DFT results

* LaMgSi (I4/mmm): r2SCAN volume 24.9 Å³/atom
* Mo₆Cr₇ (R-3m, rhombohedral): r2SCAN volume 13.5 Å³/atom
* C₁₃H₁₃BrO₃ (Cc, monoclinic): r2SCAN+rVV10 volume 9.3 Å³/atom
* BaUZrO₆ (P-31c, trigonal): r2SCAN volume 17.3 Å³/atom
* LiSrB₉O₁₅ (R3c, rhombohedral): r2SCAN volume 11.0 Å³/atom; vs experiment: volume = 10.98 Å³/atom (diffraction)
* UMo2O8 (Pban): r2SCAN+U volume 13.9 Å³/atom; vs experiment: UMo2O8 (Pbca): volume = 15.85 Å³/atom (diffraction)
* V₂Mn (I4/mmm, tetragonal): r2SCAN volume 12.4 Å³/atom
* CuSnAs (P3m1): r2SCAN volume 21.0 Å³/atom
* V15Ru (Pm-3m): r2SCAN volume 13.3 Å³/atom
* CsLiCdO₂ (C2/m, monoclinic): r2SCAN volume 17.4 Å³/atom
* KLi₂Sc₃S₆ (C2/m, monoclinic): r2SCAN volume 20.3 Å³/atom
* Pd3Ag4 (Immm): r2SCAN volume 16.1 Å³/atom
* Zr₆AuTe₂ (P-62m, hexagonal): r2SCAN volume 22.2 Å³/atom
* V₁₁Ga (Immm, orthorhombic): r2SCAN volume 13.6 Å³/atom
* Rb₂LiBaBr₅ (Cmc2₁, orthorhombic): r2SCAN+rVV10 volume 34.8 Å³/atom
* CrRh₃ (Pmmn, orthorhombic): r2SCAN volume 13.5 Å³/atom
* SrRhCuGe₂ (I-4m2, tetragonal): r2SCAN volume 18.9 Å³/atom
* Pd₂Cu₃Au (P4/mmm, tetragonal): r2SCAN volume 13.6 Å³/atom
* Nb₁₄WMo (Cmmm, orthorhombic): r2SCAN volume 17.7 Å³/atom
* ScTi2ZnN (P4/mmm): r2SCAN volume 14.7 Å³/atom
* ScAgIn₂ (P4/mmm, tetragonal): r2SCAN volume 21.0 Å³/atom
* Cu₃Zn₃Te₂O₁₂ (I2₁3, cubic): r2SCAN+U volume 11.0 Å³/atom
* SrCu₅As₃ (Cmcm, orthorhombic): r2SCAN volume 16.6 Å³/atom
* Ba₂Pd₆AuB (R-3m, rhombohedral): r2SCAN volume 20.1 Å³/atom